Calculated properties

SnTiN2 (space group R-3m, No. 166) was studied in GGA-PBE, where its unit cell dimension a equals 3.128 Å, its lattice constant c equals 17.70 Å, its theoretical density equals 6.464 g/cc and its mean NN distance equals 2.233 Å.

Within GGA-PBE, Co2Ni2GeSi3 (space group Pm, No. 6) (biaxial ε∥ = -1%, (001) plane) is found to have a unit cell dimension a of 5.208 Å, a b-axis lattice constant of 3.178 Å, a lattice constant c of 5.939 Å, a theoretical density of 6.624 g/cc, a mean NN distance of 2.290 Å and a distance from germanium to the closest atom in its first coordination shell of 2.347 Å.

Nb4CN3 (space group Pm, No. 6) (biaxial ε∥ = -1%, (100) plane) was studied in GGA-PBE, where its unit cell dimension a equals 5.396 Å, its b-axis lattice constant equals 3.067 Å, its lattice constant c equals 5.984 Å, its theoretical density equals 7.396 g/cc, its mean NN distance equals 2.056 Å and its distance from carbon to the closest atom in its first coordination shell equals 2.181 Å.

Within rev-vdW-DF2, TiMoS2Te2 (space group P-6m2, No. 187) is found to have a unit cell dimension a of 3.308 Å, a lattice constant c of 13.60 Å, a theoretical density of 5.966 g/cc, a mean NN distance of 2.610 Å, a distance from tellurium to the closest atom in its first coordination shell of 2.776 Å and a maximum first-shell Te–neighbour separation r_max of 2.776 Å.

Na2S (space group P63/mmc) (at 2 GPa) was studied in GGA-PBE, where its unit cell dimension a equals 4.608 Å, its lattice constant c equals 6.340 Å, its theoretical density equals 2.223 g/cc, its mean NN distance equals 2.806 Å, its distance from sulfur to the closest atom in its first coordination shell equals 2.660 Å and its maximum first-shell S–neighbour separation r_max equals 2.660 Å. Experiment gives Na2S (C1, Fm-3m) at ambient pressure a density of 1.856 g/cm³.

Within GGA-PBEsol, wurtzite CdTe (space group P6_3mc, No. 186) is found to have a unit cell dimension a of 4.569 Å, a lattice constant c of 7.494 Å, a theoretical density of 5.884 g/cc, a mean NN distance of 2.801 Å, a distance from cadmium to the closest atom in its first coordination shell of 2.801 Å and a maximum first-shell Cd–neighbour separation r_max of 2.805 Å. Experiment gives it a = 4.57, c = 7.47 Å (wurtzite, 298 K) and a density of 5.9 g/cm³ (wurtzite, 300 K).

In3GaSe2S2 (space group P3m1) (+1.5% biaxial strain in the (0001) plane) was studied in PBE+D3(BJ), where its unit cell dimension a equals 3.932 Å, its lattice constant c equals 16.12 Å, its theoretical density equals 4.893 g/cc, its mean NN distance equals 2.566 Å, its distance from gallium to the closest atom in its first coordination shell equals 2.458 Å and its maximum first-shell Ga–neighbour separation r_max equals 2.621 Å.

ZrMnSn (space group P-62m, No. 189) was studied in GGA-PBE, where its unit cell dimension a equals 7.115 Å and its lattice constant c equals 4.069 Å.

Within GGA-PBEsol, GaAl2As3 (space group P3m1, No. 156) (biaxial ε∥ = -2.4%, (0001) plane) is found to have a unit cell dimension a of 3.926 Å, a lattice constant c of 9.974 Å, a theoretical density of 4.347 g/cc, a mean NN distance of 2.427 Å, a distance from aluminum to the closest atom in its first coordination shell of 2.424 Å and a maximum first-shell Al–neighbour separation r_max of 2.459 Å.

A sheet of GeBiSbTe4 was studied in GGA-PBE, where its unit cell dimension a equals 4.323 Å, its mean NN distance equals 3.025 Å and its z_max − z_min of the atomic positions equals 10.97 Å.

Within GGA-PBE, SrHfO3 (space group Cmcm, No. 63) (-0.5% strain applied along the [100] axis) is found to have a unit cell dimension a of 8.138 Å, a b-axis lattice constant of 8.274 Å, a lattice constant c of 8.231 Å, a theoretical density of 7.528 g/cc, a mean NN distance of 2.192 Å and a distance from oxygen to the closest atom in its first coordination shell of 2.082 Å. Experiment gives unstrained SrHfO3 (orthorhombic perovskite, Pnma) a density of 7.6 g/cm³.

Within GGA-PBEsol, HfZrTi2Si4 (space group Pmmm, No. 47) is found to have a unit cell dimension a of 3.737 Å, a b-axis lattice constant of 4.435 Å, a lattice constant c of 7.595 Å, a theoretical density of 6.303 g/cc and a mean NN distance of 2.627 Å.

Within GGA-PBEsol, a free-standing 2D crystal of ZrSnSe4 (uniaxial strain of +4.8% in the sheet plane, transverse to the shortest primitive vector) is found to have a unit cell dimension a of 3.678 Å, a b-axis lattice constant of 7.019 Å, a mean NN distance of 2.682 Å, a z_max − z_min of the atomic positions of 3.137 Å, a distance from selenium to the closest atom in its first coordination shell of 2.672 Å and a maximum first-shell Se–neighbour separation r_max of 2.843 Å.

Within r²SCAN, Cd5S3Se2 (space group R3m) is found to have a unit cell dimension a of 4.226 Å, a lattice constant c of 51.84 Å, a theoretical density of 5.071 g/cc, a mean NN distance of 2.566 Å, a distance from cadmium to the closest atom in its first coordination shell of 2.542 Å and a maximum first-shell Cd–neighbour separation r_max of 2.654 Å.

HfWSiPd (space group Pmmm) (at 2.5 GPa) was studied in GGA-PBE, where its unit cell dimension a equals 3.470 Å, its b-axis lattice constant equals 4.212 Å, its lattice constant c equals 4.360 Å, its theoretical density equals 12.95 g/cc, its mean NN distance equals 2.729 Å and its distance from tungsten to the closest atom in its first coordination shell equals 2.729 Å.

FeI2 (space group P-3m1, No. 164) was studied in rev-vdW-DF2, where its unit cell dimension a equals 3.959 Å, its lattice constant c equals 6.626 Å, its theoretical density equals 5.716 g/cc, its mean NN distance equals 2.801 Å, its distance from iodine to the closest atom in its first coordination shell equals 2.801 Å and its maximum first-shell I–neighbour separation r_max equals 2.801 Å. Experimentally, it has a = 4.05, c = 6.752 Å (trigonal layered CdI2-type, 300 K, powder X-ray diffraction) and a density of 5.315 g/cm³.

AgIn (space group R-3m) was studied in GGA-PBEsol, where its unit cell dimension a equals 3.169 Å, its lattice constant c equals 13.82 Å, its theoretical density equals 9.231 g/cc, its mean NN distance equals 2.942 Å, its distance from indium to the closest atom in its first coordination shell equals 2.942 Å and its maximum first-shell In–neighbour separation r_max equals 3.169 Å.

Within GGA-PBEsol, Hf3ScTi4Si8 (space group Pm, No. 6) (biaxial ε∥ = +0.8%, (001) plane) is found to have a unit cell dimension a of 6.771 Å, a b-axis lattice constant of 3.698 Å, a lattice constant c of 10.15 Å, a theoretical density of 6.512 g/cc, a mean NN distance of 2.521 Å and a distance from hafnium to the closest atom in its first coordination shell of 2.662 Å.

alpha′-NaV2O5 (under 12 GPa) was studied in GGA-PBEsol, where its unit cell dimension a equals 3.665 Å, its b-axis lattice constant equals 11.25 Å, its lattice constant c equals 3.823 Å, its theoretical density equals 4.318 g/cc, its mean NN distance equals 1.817 Å and its distance from vanadium to the closest atom in its first coordination shell equals 1.637 Å. In the lab, NaV2O5 (Pmmn) shows a = 3.611 Å (X-ray diffraction, on the paper's own axes). In the lab, NaV2O5 (α', Pmn21) at ambient pressure shows a density of 3.42 g/cm³ (directly measured density).

Within GGA-PBE, MnZnF4 (space group Cmmm, No. 65) is found to have a unit cell dimension a of 6.872 Å, a b-axis lattice constant of 6.919 Å, a lattice constant c of 3.256 Å, a theoretical density of 4.211 g/cc and a mean NN distance of 2.082 Å.

HfReS2Te2 (space group Imm2, No. 44) (biaxial ε∥ = +1%, (001) plane) was studied in GGA-PBE, where its unit cell dimension a equals 6.961 Å, its b-axis lattice constant equals 8.238 Å, its lattice constant c equals 10.58 Å, its theoretical density equals 7.488 g/cc, its mean NN distance equals 2.549 Å and its distance from hafnium to the closest atom in its first coordination shell equals 2.439 Å.

Within GGA-PBE, NiAu (space group R-3m) (-2% biaxial strain in the (0001) plane) is found to have a unit cell dimension a of 2.753 Å, a lattice constant c of 13.11 Å, a theoretical density of 14.80 g/cc, a mean NN distance of 2.702 Å, a distance from nickel to the closest atom in its first coordination shell of 2.702 Å and a maximum first-shell Ni–neighbour separation r_max of 2.753 Å.

rock-salt AgCl (space group Fm-3m, No. 225) was studied in r²SCAN, where its unit cell dimension a equals 5.541 Å, its theoretical density equals 5.594 g/cc, its mean NN distance equals 2.771 Å, its distance from silver to the closest atom in its first coordination shell equals 2.771 Å and its maximum first-shell Ag–neighbour separation r_max equals 2.771 Å. In experiments on it, a = 5.54 Å and the density is 5.56 g/cm³ (cerargyrite, given as specific gravity).

La2Co3Cu3 (space group Pmmm) (-2.4% biaxial strain in the (001) plane) was studied in LDA, where its unit cell dimension a equals 3.528 Å, its b-axis lattice constant equals 3.773 Å, its lattice constant c equals 8.579 Å, its theoretical density equals 9.384 g/cc, its mean NN distance equals 2.592 Å and its distance from cobalt to the closest atom in its first coordination shell equals 2.583 Å.

Cs2VW3O12 (space group Cm, No. 8) was studied in PBE+U, where its unit cell dimension a equals 12.68 Å, its b-axis lattice constant equals 7.406 Å, its lattice constant c equals 7.292 Å and its β (conventional cell) equals 124.6 degrees.

InBNSb (space group P3m1) (+1.2% biaxial strain in the (0001) plane) was studied in r²SCAN, where its unit cell dimension a equals 3.664 Å, its lattice constant c equals 6.108 Å, its theoretical density equals 6.113 g/cc, its mean NN distance equals 1.910 Å, its distance from antimony to the closest atom in its first coordination shell equals 2.329 Å and its maximum first-shell Sb–neighbour separation r_max equals 2.329 Å.

GdLaRu4Si4 (space group Cmmm) (-0.5% biaxial strain in the (010) plane) was studied in GGA-PBEsol, where its unit cell dimension a equals 5.876 Å, its b-axis lattice constant equals 9.725 Å, its lattice constant c equals 5.874 Å, its theoretical density equals 8.043 g/cc, its mean NN distance equals 2.530 Å and its distance from ruthenium to the closest atom in its first coordination shell equals 2.361 Å.

galena (PbS) (space group Fm-3m, No. 225) was studied in GGA-PBE, where its unit cell dimension a equals 5.999 Å, its theoretical density equals 7.360 g/cc and its mean NN distance equals 3.000 Å. In experiments on it, a = 5.935 Å and the density is 7.597 g/cm³ (galena, at STP).

TaMoSe4 (space group P-6m2, No. 187) was studied in PBE+D3(BJ), where its unit cell dimension a equals 3.363 Å, its lattice constant c equals 12.45 Å, its theoretical density equals 8.072 g/cc and its mean NN distance equals 2.561 Å.

Within PBE+U, Ba2Ni3F10 (space group C2/m) is found to have a unit cell dimension a of 18.72 Å, a b-axis lattice constant of 6.016 Å, a lattice constant c of 7.910 Å and a β (conventional cell) of 111.8 degrees. In experiments on it, a = 18.542, b = 5.958, c = 7.821 Å (diffraction structure determination, on the paper's own axes).

HfTiO4 (space group P2/c, No. 13) (-0.5% strain applied along the [001] axis) was studied in GGA-PBE, where its unit cell dimension a equals 4.783 Å, its b-axis lattice constant equals 5.619 Å, its lattice constant c equals 5.055 Å, its theoretical density equals 7.103 g/cc, its mean NN distance equals 1.942 Å and its distance from titanium to the closest atom in its first coordination shell equals 1.898 Å. Measurements on unstrained HfTiO4 (Pbcn) find a density of 7.21 g/cm³.

Within GGA-PBE, Ce3TiO8 (space group P4/mmm) is found to have a unit cell dimension a of 3.753 Å, a lattice constant c of 10.71 Å, a theoretical density of 6.563 g/cc and a mean NN distance of 2.286 Å.